DFT results

| crystal | symmetry | system | theory | remark | result | experimental value |
|---|---|---|---|---|---|---|
| pyrochlore Lu2Ti2O7 | - | - | HSE06 hybrid DFT | - | calculated band-gap energy 4.32 eV | - |
| AgGaSTe | Cc | - | r2SCAN meta-GGA | - | wavenumber of the lowest-lying optical phonon at the Brillouin zone centre (negative if imaginary) 32.51 cm^-1 | - |
| Bi3AsSe6 | R3m | +1% biaxial strain in the (0001) plane | SevenNet-0+D3(BJ) (machine-learned potential) | - | strain energy per atom 1.105 meV atom⁻¹; average in-plane stress (σxx + σyy)/2 (tensile > 0) 0.654 GPa | - |
| BaSrLa4Cd2O10 | I422 | cell parameters taken from BaSrLa4Zn2O10 | HSE06 hybrid DFT | - | calculated minimum direct band gap 4.331 eV | - |
| CsIF6 | R-3 | +1% biaxial strain in the (10-10) plane | GGA-PBEsol | without LO-TO splitting | ω_max(Γ) 556 cm^-1 | - |
| intermetallic HfAuAl | F-43m | under biaxial strain of -0.5% in the (001) plane | HSE06 hybrid DFT | - | calculated minimum direct band gap 1.097 eV | - |
| MgAu2Ga | P4/mmm | - | PET-OMat-S (machine-learned potential) | - | single-crystal elastic constant C44 19.39 GPa; νH 0.418; longitudinal acoustic velocity (polycrystalline average) 3.011 km/s; transverse acoustic velocity vT in polycrystalline form 1.132 km/s; θD^el 146.9 K | - |
| LuSbTe | I4/mmm | - | mBEEF | - | heat of formation -1.00 eV/atom | - |
| ZnHOF | Pmn21 | - | r2SCAN+D3(BJ)-ATM | without LO-TO splitting | ω_max(Γ) 3534 cm^-1 | - |
| alpha-Bi2SeO5 | Aem2 | +1.6% biaxial strain in the (100) plane | rVV10 | without LO-TO splitting | ω_max(Γ) 742 cm^-1 | - |
| Sc2GeTe | P6_3/mmc | - | r2SCAN meta-GGA | - | mean atomic volume 23.4 Å³ per atom | - |
| intermetallic PtCu3 | Pm-3m | - | HSE06 hybrid DFT | - | heat of formation -0.19 eV/atom | formation enthalpy = -43.2 kJ/mol |
| In2Ga4AsP3Sb2 | C2 | - | r2SCAN meta-GGA | - | conduction-band effective mass 0.05 m0 | - |
| PtNi2Al3 | P4/mmm | - | GGA-PBEsol | - | DOS within ~0.2 eV of EF 0.387 states/eV per atom; Drude plasma energy ħω_p averaged over directions 6.586 eV; ħω_p,ab 6.739 eV; Drude plasma energy ħω_p along the c axis 6.268 eV; ⟨ρλ⟩ (orientational average) 8.514 10⁻¹⁶ Ω m²; ab-plane ρ × λ 7.980 10⁻¹⁶ Ω m² | - |
| HfSn2S6 (hafnium tin sulfide) | R-3 | 0.5 GPa | r2SCAN+D3(BJ) | - | unit cell dimension a 6.330 Å; lattice parameter c 17.66 Å; crystallographic density Dx 4.946 g/cc; average nearest-neighbor distance 2.562 Å; shortest center-to-vertex distance in the S coordination polyhedron 2.562 Å; distance from S to its farthest first-shell neighbor 2.566 Å | - |
| AuNi2Zn | I-4m2 | - | GGA-PBEsol | - | DOS within ~0.2 eV of EF 1.054 states/eV per atom; average band velocity magnitude at EF 2.428 10⁵ m/s; G_VRH 56.34 GPa; aggregate Young's modulus Y (VRH) 153.6 GPa; single-crystal elastic constant C11 228.7 GPa; single-crystal elastic constant C12 164.5 GPa | - |
| K2GeBr4 | C2/m | - | r2SCAN meta-GGA | - | hole effective mass mh* harmonically averaged over directions 1.109 m0 | - |
| intermetallic TaNbCo4Al6 | I4/mmm | under biaxial strain of -1% in the (100) plane | GGA-PBEsol | - | calculated band-gap energy 0.00 eV | - |
| Ag4Al4S5O3 | P1 | - | r2SCAN meta-GGA | - | calculated band-gap energy 1.21 eV | - |
| SiGeN2 | Pmn21 | - | r2SCAN meta-GGA | - | relative permittivity εr (electronic contribution, averaged over directions) 5.234; static refractive index n(0) averaged over directions 2.288 | - |
| MgCd3HgSe5 | R3m | - | GGA-PBEsol | - | heat of formation -0.62 eV/atom | - |
| intermetallic TiPtCu2 | P4/mmm | - | OFR2 | - | DOS within ~0.2 eV of EF 1.290 states/eV per atom; average band velocity magnitude at EF 2.398 10⁵ m/s | - |
| CoMnB (cobalt manganese boride) | Fmmm | - | GGA-PBEsol | - | DOS within ~0.4 eV of EF 0.931 states/eV per atom; near-EF spin polarization 5.34 %; highest phonon frequency at q = 0 for the cell used in the calculation 599.2 cm^-1; largest atomic spin magnetic moment 1.088 μB | - |
| Sc2HfInC | P4/mmm | +1% uniaxial strain along [110] | MACE-MPA-0 (machine-learned potential) | - | wavenumber of the lowest-lying optical phonon at the Brillouin zone centre (negative if imaginary) 81.15 cm^-1 | - |